DFT results

formula & space group & case & functional & remark & result & measured \\
\hline
Hf2TaRe3 & R-3m & - & r2SCAN & - & magnetization M 0.00 Bohr magnetons per atom & - \\
rhombohedral NiMn(BO$_3$)$_2$ & R$\bar{3}$, No. 148 & temperature: 300 & Boltzmann equation in r2SCAN+U & - & mean fractional linewidth ⟨Γ/ω⟩ at T = 300 K from the r2SCAN+U phonon Boltzmann equation 0.78 %; κ$_C$/(κ$_P$ + κ$_C$) at T = 300 K (r2SCAN+U phonon BTE) 1.18 % & - \\
triclinic Cs$_2$LuGaO$_4$ & P1, No. 1 & - & r2SCANh & without LO-TO splitting & highest optical phonon frequency at Γ 833 cm^-1 & - \\
orthorhombic Ti$_2$O$_3$F$_2$ & Immm, No. 71 & - & r2SCAN & - & mean atomic volume 12.8 Å³/atom & - \\
orthorhombic CsNdCuTe$_3$(132) surface & Cmcm, No. 63 & - & r2SCAN+rVV10 & - & γ$_{surf}$ 0.41 J m-2 & - \\
LiAsSe2 & Cc & (110) surface & r2SCAN+rVV10 & - & γ$_{surf}$ 0.31 J m-2 & - \\
In4Al15BAs20 & P1 & - & r2SCAN+rVV10 & - & bulk modulus K 75 GPa & - \\
rhombohedral ordered Sn$_{0.75}$Ge$_{0.25}$S & R3, No. 146 & - & r2SCANh & - & theoretical minimum direct band gap 2.24 eV; theoretical energy gap including spin-orbit interaction 2.17 eV; density 4.33 g/cc; energy above the convex hull of competing phases 61 meV/atom & Sn0.75Ge0.25S (Pnma): smallest direct gap 1.31 eV (nanostructure, diffuse reflectance), band gap 1.27 eV (nanostructure, diffuse reflectance) \\